Computed values

zinc-blende BeSe
functional: GFN1-xTB (tight binding)
V/N: 17.0 Å^3/atom

Be₂Br₃I (space group Cm, No. 8)
functional: r2SCAN+D3(BJ)
calculated lowest direct band-gap energy E_dir: 5.510 eV

Pd₉AuSn₂ (space group P4/mmm, No. 123)
functional: DFT (PBEsol)
elastic stiffness coefficient c33: 220.1 GPa
elastic stiffness coefficient c44: 65.73 GPa
Poisson's ratio (Hill): 0.390
longitudinal sound velocity v_l (polycrystalline): 4.419 km s⁻¹
v_t (polycrystal): 1.878 km s⁻¹
elastic Debye temperature θ_D: 253.4 K

CsSbTe₂ (space group R3m, No. 160), sheared by +2.4% between the [0001] and [11-20] axes
functional: DD-RSH-CAM
calculated band-gap energy: 1.06 eV

KAg₂PCl₆ (space group R3, No. 146), biaxial ε_∥ = +2%, (0001) plane
functional: DFT (PBEsol)
remark: doubtful
direction-averaged hole mass m_h (harmonic mean): 2.485 m_e

InGa₂ (space group I4/mmm, No. 139), uniaxial [100] strain of +3%
functional: r2SCAN meta-GGA
V/N: 20.8 Å^3/atom

CaC₂ (space group P-1, No. 2), P-1 starting geometry (form 2)
functional: r2SCAN meta-GGA
remark: doubtful: it includes the strain energy of another functional's geometry
ΔE relative to I4/mmm: 3.79 meV atom⁻¹

Ru₈GaGe₂ (space group Immm, No. 71)
functional: DFT (PBEsol)
formation enthalpy: 0.10 eV/atom

BeZnSeTe (space group Ima2, No. 46)
functional: r2SCAN+D3(BJ)
ΔE relative to the Pmm2 configuration: 2.749 meV atom⁻¹

Sr₂GeO₄ (space group Fddd, No. 70), uniaxial [100] strain of +1.6%
functional: rigid-ion Morse (force field)
strain energy E_s: 1.181 meV atom⁻¹
axial stress under uniaxial loading (tensile positive): 1.424 GPa

CaInCl₃ (space group R3m, No. 160)
functional: r2SCAN meta-GGA
formation enthalpy: -2.01 eV/atom

C7BrF4N (space group Pna21), at 2 GPa
functional: HSE06+D3
a: 13.78 Å
cell length b: 8.065 Å
lattice constant c: 5.985 Å
theoretical density: 2.536 g/cm^3
average nearest-neighbor distance ⟨d_NN⟩: 1.350 Å
d_min(Br–first shell): 1.849 Å
measured: C7BrF4N (Pna21): a = 14.674, b = 8.28, c = 6.137 Å (180 K, X-ray diffraction, on the paper's own axes)

Zr₂IrCo₃Si₄ (space group P-4m2, No. 115)
functional: r2SCAN meta-GGA
formation enthalpy: -0.81 eV/atom

Ru₂Rh₂Cu₂AlGa (space group P4mm, No. 99)
functional: PET-OMat-S (machine-learned potential)
remark: without LO-TO splitting
highest phonon wavenumber at q = 0 (without LO–TO splitting): 303 cm-1

InGaAl2BAs5 (space group Cm)
functional: HSE06 hybrid DFT
calculated lowest direct band-gap energy E_dir: 1.179 eV
direction-averaged hole mass m_h (harmonic mean): 0.353 m_e

Ti₄CoCu (space group P4/mmm, No. 123), biaxial ε_∥ = +0.5%, (110) plane
functional: DFT (PBEsol)
a: 2.927 Å
lattice constant c: 10.07 Å
theoretical density: 6.043 g/cm^3
average nearest-neighbor distance ⟨d_NN⟩: 2.607 Å
d_min(Co–first shell): 2.541 Å
longest Co bond length in the first coordination shell: 2.558 Å